Task: estimate the DFT-PBEsol result for Mn2CrB6 in P6/mmm.
Answer: ΔE_f -0.3 eV per atom

Task: estimate the DFT (r2SCAN) result for AlFeSi2 in Cmcm, orthorhombic.
Answer: volume 13 Å^3/atom

Task: estimate the DFT-PBEsol result for Mo in Im-3m (+1.2% uniaxial strain along [001]).
Answer: volume 15 Å^3/atom
In the lab, unstrained Mo (Im-3m) shows a volume of 15.57 Å³/atom (diffraction).

Task: estimate the OFR2 result for AuCd-type IrMo.
Answer: density of states within about 0.2 eV of the Fermi energy 0.673 states/eV per atom and average electron speed at the Fermi level 5.506 10⁵ m/s

Q: What does r2SCAN+D3(BJ) give for ordered PtSe1.8Te0.2 in Cm, monoclinic (under uniaxial strain of -3.6% in the [001] direction, other dimensions fixed)?
A: The ⟨d_NN⟩ is 2.502 Å, the distance from platinum to the closest atom in its first coordination shell is 2.484 Å and the longest Pt–X distance (X = first-shell neighbor) is 2.625 Å.

Task: estimate the r2SCAN+rVV10 result for Mo3ReSe4Te4 in Pm (+1% uniaxial strain along [010]).
Answer: density of states within about 0.4 eV of the Fermi energy 0.293 states/eV per atom, strain energy per atom 0.892 meV per atom and axial stress under uniaxial loading (tensile positive) 1.042 GPa

Task: estimate the r2SCAN+D3(BJ) result for C22H12N2O2S in P-1, triclinic (at p = 1 GPa).
Answer: calculated bandgap 1.0 eV

Task: estimate the DFT-PBEsol result for RbKLiP in P63mc.
Answer: ΔE_f -0.3 eV per atom

Q: What does hybrid DFT (HSE06) give for CuBa2LiSb2 in P-6m2, hexagonal?
A: The calculated bandgap is 0.9 eV.

Q: What does DFT (r2SCAN) give for Cu2AgRu in P2/m, monoclinic?
A: The unit-cell parameter a is 4.702 Å, the lattice parameter b is 2.545 Å, the cell parameter along the c axis is 4.932 Å, the mass per unit volume is 10.24 g cm⁻³, the ⟨d_NN⟩ is 2.545 Å and the conventional unit-cell parameter β is 112.6 °.

Q: What does SevenNet-l3i5 (machine-learned potential) give for HfNi2Ge2 in I4/mmm, tetragonal (remark: without LO-TO splitting)?
A: The maximum zone-center phonon frequency (no LO-TO splitting) is 289 cm-1.

Q: What does DFT-PBEsol give for Ni2CoMn in Pmmm, orthorhombic (ε_biax = +1.5% in the (001) plane, all other strains zero)?
A: The density of states within about 0.4 eV of the Fermi energy is 1.277 states/eV per atom, the highest spin moment of any atom is 2.959 μB, the strain energy per atom is 7.013 meV per atom and the ⟨σ_∥⟩ (tension positive) is 6.905 GPa.